formula & space group & system & measured & method & remark & result \\
\hline
zinc-blende ScN & F4̄3m, no. 216 & - & ScN (Fm-3m): band gap = 0.9 eV & DD-RSH-CAM & - & calculated band gap 4.07 eV \\
Ni₃AuIn₂ intermetallic & P6̄m2, no. 187 & - & - & TM & - & density of states within about 0.4 eV of the Fermi level 0.732 states/eV per atom \\
UHg₂ intermetallic & P6/mmm, no. 191 & (101̄1) slab, 9.8 Å film & - & MACE-MPA-0 (machine-learned potential) & - & surface energy 0.55 J/m2 \\
Sc₃CoAu₂ intermetallic & P4/mmm, no. 123 & substitutional Zr impurity at the Sc site (13-fold site), 1 in 12 & - & DFT-r2SCAN & - & density of states within about 0.4 eV of the Fermi level 0.597 states/eV per atom; spin polarisation near the Fermi level 9.46 %; largest spin moment on one atom 1.467 μB \\
Mo₃Ru₂Ni intermetallic & P6̄m2, no. 187 & - & - & DFT-r2SCAN & - & lattice constant a 2.734 Å; lattice constant c 13.07 Å \\
NbSi₄C₅ & R3m, no. 160 & - & - & DFT-r2SCAN & - & density of states within about 0.4 eV of the Fermi level 0.215 states/eV per atom \\
Ta₂Co intermetallic & I4/mcm, no. 140 & - & - & vdW-DF-cx & - & density of states within about 0.4 eV of the Fermi level 0.926 states/eV per atom \\
HfMo₂O₈ (hafnium molybdenum oxide) & - & neutral missing Mo atom in a sheet, 33-atom cell & - & WC & doubtful & ionization energy 7.83 eV \\
Sr₅Ge₃ (strontium germanide) & I4/mcm, no. 140 & substitutional As impurity at the Ge site (9-fold site), 1 in 12 & - & HISS & - & density of states within about 0.4 eV of the Fermi level 0.182 states/eV per atom \\
BaNiCu2 & R3m & (11-20) surface, 4.2 Å film & - & DFT-PBEsol & - & surface energy 1.05 J/m2 \\
Nb₂TaMo₂W₄ intermetallic & C2/m, no. 12 & - & - & DFT-PBEsol & - & formation energy -0.08 eV/atom \\
La₃Rh₂In₃ intermetallic & P6̄2m, no. 189 & (101̄0) slab, 13.2 Å film & - & DFT-r2SCAN & - & mean distance to the nearest neighbour 2.864 Å; distance between the film's outermost nuclei 12.34 Å; shortest distance between two atoms 2.712 Å \\
B2 YZn & - & substitutional Al impurity at the Zn site, 1 in 16 & - & SevenNet-l3i5 (machine-learned potential) & - & substitution energy -0.13 eV \\
anatase (TiO₂) & - & substitutional H impurity at the O site, 1 in 20 & undoped TiO2 (anatase, I41/amd): band gap = 3.2 eV & DFT-HSE06 & - & calculated widest gap near the Fermi level 3.561 eV; calculated gap between filled and empty levels 0.000 eV \\
Cu3N & Pm-3m & V substituting for Cu, 1 in 24 & - & BEEF-vdW & doubtful & substitution energy 0.38 eV \\
VIrRh2 & P4/mmm & neutral V vacancy, 32-atom cell & - & rev-vdW-DF2 & - & density of states within about 0.4 eV of the Fermi level 0.817 states/eV per atom \\
HfTa₃V₄C₈ (hafnium tantalum vanadium carbide) & Pm, no. 6 & substitutional W impurity at the vanadium site (site 2 of 4), 1 in 8 & - & DFT-PBEsol & - & density of states within about 0.4 eV of the Fermi level 0.409 states/eV per atom \\
CaTa₂O₆ (calcium tantalum oxide) & C2/m, no. 12 & neutral missing Ta atom, 36-atom cell, from the pure elements & - & r2SCAN+rVV10 & - & formation energy 14.86 eV \\
LaFe₂Si (lanthanum iron silicide) & R3̄m, no. 166 & - & - & DFT-r2SCAN & - & volume 18.8 Å³/atom \\
SrCuTaS₄ (strontium copper tantalum sulfide) & P2₁/m, no. 11 & substitutional Mg impurity at the Cu site, 1 in 4 & - & TASK & - & net spin moment of the cell 1 μB; largest spin moment on one atom 0.665 μB \\
MgCe intermetallic & Pm3̄m, no. 221 & - & - & DFT-r2SCAN & doubtful & net magnetic moment 0.49 μB/atom \\
TaGa2Al & I4/mmm & (100) surface, 7.6 Å film & - & DFT-HSE06 & doubtful: it includes the strain energy of another functional's geometry & surface energy 1.83 J/m2 \\
CsK₂At₃ (112̄0) surface & P3̄m1, no. 164 & 10.4 Å film & - & DFT-HSE06 & - & calculated band gap 3.70 eV \\
HfAu5Zn4 & P4/mmm & (110) surface, 4.4 Å film & - & DFT-PBEsol & - & work function 4.43 eV \\
Pt₄AgPdGe₂ (platinum silver palladium germanide) & Cm, no. 8 & - & - & r2SCAN+D3(BJ) & - & volume 15.3 Å³/atom \\
Bi₂Pd intermetallic & Pa3̄, no. 205 & neutral Pd on the Bi site, 24-atom cell & - & MS2 & - & density of states within about 0.4 eV of the Fermi level 0.503 states/eV per atom \\
Nb₄VC₂N₃ & P3m1, no. 156 & substitutional Co impurity at the vanadium site, 1 in 4 & - & DFT-PBEsol & - & density of states within about 0.4 eV of the Fermi level 0.412 states/eV per atom; spin polarisation near the Fermi level 0.54 %; largest spin moment on one atom 0.648 μB \\
Pt2CuIn4 & R-3m & (10-11) surface, 3.7 Å film & - & BEEF-vdW & - & density of states within about 0.2 eV of the Fermi level 0.557 states/eV per atom \\
RaFAt (100) surface & P4/nmm, no. 129 & 9.6 Å film & - & DFT-PBEsol & - & electron affinity 2.05 eV \\
RhPtGe2 & Pmn21 & Ru substituting for Rh, 1 in 8 & - & DFT-r2SCAN & - & lattice constant a 3.600 Å; lattice constant b 5.565 Å; lattice constant c 6.275 Å; mean distance from the doped site to its 10 nearest neighbours 2.710 Å; change in volume per atom -0.105 % \\
YNi3Zn2 & Cmmm & La substituting for Y, 1 in 6 & - & DFT-HSE06 & - & density of states within about 0.4 eV of the Fermi level 0.430 states/eV per atom \\
TlCdInBr₆ (thallium cadmium indium bromide) & - & (112̄0)-oriented slab, about 10 Å thick & - & HISS+SOC & - & calculated band gap 4.07 eV \\